Computed values

* cubic PbTiO<sub>3</sub>: GW (G0W0 from PBEsol) (remark: doubtful: the step to a band edge, which was taken from another method's bands, may not hold here) calculated band gap 3.04 eV
* orthorhombic LaAlO<sub>3</sub> (No. 74), +1.2% isotropic strain within the (001) plane: HSE06@PBE calculated band gap 5.49 eV; vs experimental value: unstrained LaAlO3 (phase not stated): band gap 5.8 eV
* rhombohedral perovskite CsGeCl<sub>3</sub>, with the lattice vectors of CsGeBr<sub>3</sub>: GW (G0W0 from PBE) calculated band gap 3.80 eV
* tetragonal La<sub>2</sub>ReO<sub>5</sub> (No. 87): HSE06@PBE calculated band gap 2.26 eV
* cubic LiOsGe<sub>2</sub>O<sub>6</sub> (No. 225): r2SCAN calculated band gap 0.00 eV
* monoclinic Pt<sub>3</sub>GeO<sub>4</sub> (No. 8), with the lattice vectors of Sn<sub>3</sub>GeO<sub>4</sub>: PBEsol calculated band gap 0.00 eV
* wurtzite InAs (No. 186), -2% isotropic strain within the (0001) plane: HSE06 calculated band gap 0.54 eV; vs experimental value: InAs (wurtzite, P63mc): band gap 0.44 eV (nanostructure, 300 K, polarized photocurrent spectroscopy)
* rhombohedral VO (No. 166), uniaxial strain ∥ [0001]: +1%, transverse dimensions constant: PBEsol+U calculated band gap 2.43 eV
* rhombohedral Ru<sub>2</sub>CoNiGe<sub>4</sub> (No. 166): PBEsol calculated band gap 0.00 eV
* monoclinic Al<sub>6</sub>Sb<sub>5</sub>As (No. 6): HSE06@PBE calculated band gap 1.35 eV
* wurtzite AlSb (No. 186), -4.5% isotropic strain within the (0001) plane: GW (G0W0 from PBEsol) calculated band gap 1.20 eV; vs experimental value: unstrained AlSb (phase not stated): band gap 1.6 eV (indirect, conduction minimum near X)
* In4AlP5 (R3m): PBEsol calculated band gap 0.89 eV; vs experimental value: Al0.2In0.8P (P63mc): band gap 1.8 eV (nanostructure, 300 K, broad cathodoluminescence peak assigned to the shell)
* orthorhombic ordered Sn<sub>0.75</sub>Si<sub>0.25</sub>O<sub>2</sub> (No. 65), pressurized to 15 GPa: HSE06 calculated band gap 3.61 eV
* orthorhombic ordered SnS<sub>1.5</sub>Se<sub>0.5</sub> (No. 26), under uniaxial strain of +2% in the [010] direction: LDA calculated band gap 0.40 eV
* orthorhombic Mo<sub>3</sub>O<sub>5</sub>Se<sub>4</sub> (No. 38): r2SCAN calculated band gap 0.00 eV
* monoclinic TiSnS<sub>4</sub> (No. 7), +1.2% isotropic strain within the (001) plane: HSE06 (remark: doubtful: the k-points may have missed a band edge, or a crossing of bands) calculated band gap 0.57 eV
* trigonal YAlN<sub>2</sub> (No. 156), with the lattice vectors of InAlN<sub>2</sub>: HSEsol calculated band gap 2.96 eV
* trigonal Ga<sub>2</sub>Al<sub>4</sub>NSb<sub>5</sub> (No. 156): HSE06 calculated band gap 0.00 eV
* tetragonal CdMn<sub>2</sub>O<sub>4</sub> (No. 88): r2SCAN0 (remark: not the ground state) calculated band gap 3.50 eV
* BiSbIBr5, sheet, +0.75% biaxial strain in its plane: HSE06@PBE calculated band gap 3.16 eV
* C15 ZrMo<sub>2</sub>, +0.8% isotropic strain within the (001) plane: r2SCAN calculated band gap 0.00 eV; vs experimental value: unstrained ZrMo2 (Laves, Fd-3m): band gap 0 eV (a metal, no gap)
* cubic ordered Cd<sub>0.75</sub>Hg<sub>0.25</sub>Se (No. 215): mBJ calculated band gap 1.41 eV
* B1 AlN, under biaxial strain of +1.6% in the (111) plane, other dimensions fixed: GW (G0W0 from PBE) calculated band gap 5.60 eV; vs experimental value: unstrained AlN (wurtzite, P63mc): band gap 6.2 eV (300 K, direct)
* brookite TiO2 (Pbca): HSE06 calculated band gap 3.76 eV; vs experimental value: band gap 3.2 eV (brookite, direct)
* tetragonal Ca<sub>3</sub>HgO<sub>4</sub> (No. 123): HSE06@PBE calculated band gap 1.21 eV
* SrLaGaO4 (I4mm), +1.5% biaxial strain in the (110) plane: HSE06@PBE (remark: doubtful: the step to a band edge, which was taken from another method's bands, may not hold here) calculated band gap 5.29 eV
* trigonal Sn<sub>3</sub>STe<sub>2</sub> (No. 164), with the lattice vectors of Pb<sub>3</sub>STe<sub>2</sub>: HSE06 (remark: doubtful: the step to a band edge, which was taken from another method's bands, may not hold here) calculated band gap 0.30 eV
* cubic WAl<sub>2</sub> (No. 225): PBEsol calculated band gap 0.00 eV
* trigonal ordered HfS<sub>0.5</sub>Se<sub>1.5</sub> (No. 164), 25% unlike-species pairs, P-3m1 ordering: HSE06@PBE calculated band gap 1.02 eV; vs experimental value: HfS0.5Se1.5 (alloy, P-3m1): band gap 1.35 eV (300 K, optical absorption edge)
* Ga2AlBN4 (Cm): HSE06@PBE calculated band gap 4.14 eV
* hexagonal HfB<sub>2</sub>, under biaxial strain of +2.4% in the (0001) plane, other dimensions fixed: PBEsol calculated band gap 0.00 eV; vs experimental value: unstrained HfB2 (P6/mmm): band gap 0 eV (a metal, no gap)
* tetragonal ordered Mg<sub>0.75</sub>Zn<sub>0.25</sub>O (No. 123): PBEsol calculated band gap 2.40 eV